First-principles data

formula  space group  theory  result  observed
YF₃  P6₃/mmc  r²SCAN  calculated minimum direct band gap 8.35 eV  -
SrSbTeO₆  P3̄1c  HSE06  calculated minimum direct band gap 1.16 eV; calculated band-gap energy (incl. SOC) 0.90 eV  -
Na₃BP₂  P2₁/c  HSE06  calculated minimum direct band gap 2.77 eV; calculated band-gap energy (incl. SOC) 2.61 eV  -
ZnV2O6  P-1  HSE06  calculated minimum direct band gap 3.85 eV; calculated band-gap energy (incl. SOC) 3.67 eV  ZnV2O6 (C2/m): smallest direct gap = 2.6 eV (powder, diffuse reflectance), band gap = 2.09 eV (powder, diffuse reflectance)
Cu₂NiInS₄  I4̄2m  HSE06  calculated minimum direct band gap 0.41 eV  -
TlOsO₃  R3̄  HSE06  calculated minimum direct band gap 2.04 eV  -
ordered BeSnAs₀.₅P₁.₅  C2  GW (G0W0@r2SCAN)  calculated minimum direct band gap 1.77 eV; quasiparticle renormalization factor Z at the VBM 0.78; QP weight at the CBM 0.79; calculated band-gap energy (incl. SOC) 1.63 eV; calculated E_g^dir (with SOC) 1.74 eV  -
Co3FeO8  Cc  r2SCAN+U  calculated minimum direct band gap 0.22 eV  -
CrSn2F6  P-1  HSE06  calculated minimum direct band gap 4.09 eV; calculated band-gap energy (incl. SOC) 4.07 eV  -
PuWN₃  R3c  HSE06  calculated minimum direct band gap 1.34 eV  -
K₃Ti₂NbO₈  P3̄m1  HSE06  calculated minimum direct band gap 4.28 eV; calculated band-gap energy (incl. SOC) 4.07 eV  -
aluminate sodalite Ca₄Al₆O₁₂Te  -  GW (G0W0@r2SCAN)  calculated minimum direct band gap 5.49 eV; quasiparticle renormalization factor Z at the VBM 0.81; QP weight at the CBM 0.85; calculated band-gap energy (incl. SOC) 5.30 eV; calculated E_g^dir (with SOC) 5.30 eV  -
NaZnO  C2/m  HSE06  calculated minimum direct band gap 1.59 eV; calculated band-gap energy (incl. SOC) 1.59 eV  -
BiSb3Te3S3  Cm  HSE06  calculated minimum direct band gap 0.55 eV; calculated band-gap energy (incl. SOC) 0.26 eV; calculated E_g^dir (with SOC) 0.26 eV  -
Y₃IrO₇  Cmcm  HSE06  calculated minimum direct band gap 1.73 eV  -
Cr₃SCl₇  P3m1  HSE06  calculated minimum direct band gap 3.33 eV  -
Rb₂CrSnCl₆  C2/m  HSE06  calculated minimum direct band gap 2.39 eV; calculated band-gap energy (incl. SOC) 2.29 eV  -
K₂PtIn₂O₆  C2/m  HSE06  calculated minimum direct band gap 4.09 eV; calculated band-gap energy (incl. SOC) 3.69 eV; calculated E_g^dir (with SOC) 3.95 eV  -
PdO2  Pnnm  HSE06  calculated minimum direct band gap 1.87 eV; calculated band-gap energy (incl. SOC) 1.41 eV  -
BiSF  P6₃/mmc  HSE06  calculated minimum direct band gap 2.46 eV; calculated band-gap energy (incl. SOC) 1.38 eV; calculated E_g^dir (with SOC) 1.89 eV  -
paraelectric SbSI  Pnma  HSE06  calculated minimum direct band gap 2.39 eV; calculated band-gap energy (incl. SOC) 2.03 eV; calculated E_g^dir (with SOC) 2.16 eV  smallest direct gap = 1.88 eV (paraelectric, along c, 298 K, E parallel to c, absorption edge), band gap = 1.89 eV (paraelectric orthorhombic Pnma, single crystal, 300 K, optical absorption spectroscopy)
Fr₃MoH₈  I4̄2m  HSE06  calculated minimum direct band gap 2.81 eV  -
Ba₂LaNpS₆  P2₁/c  HSE06  calculated minimum direct band gap 1.84 eV  -
LiSi2B  P42/nmc  HSE06  calculated minimum direct band gap 1.74 eV; calculated band-gap energy (incl. SOC) 1.60 eV  -
CrZrO₄  P1  r2SCAN+U  calculated minimum direct band gap 0.84 eV  -
FeRuBr6  Cm  HSE06  calculated minimum direct band gap 1.61 eV  -
Rb2RhF8  C2/m  HSE06  calculated minimum direct band gap 2.12 eV  -
LiAgGaBr₅  C2/c  HSE06  calculated minimum direct band gap 3.88 eV; calculated band-gap energy (incl. SOC) 3.85 eV  -
BaPb₄Te₅  Immm  r2SCAN+rVV10  calculated minimum direct band gap 1.49 eV; calculated band-gap energy (incl. SOC) 0.52 eV  -
Rb2KVCl6  C2/m  HSE06  calculated minimum direct band gap 3.14 eV  -
(C₆H₈N₄)Cl₂  C2/m  r2SCAN+rVV10  calculated minimum direct band gap 2.96 eV  -
KPuTeCl₂  Cmcm  HSE06  calculated minimum direct band gap 1.11 eV  -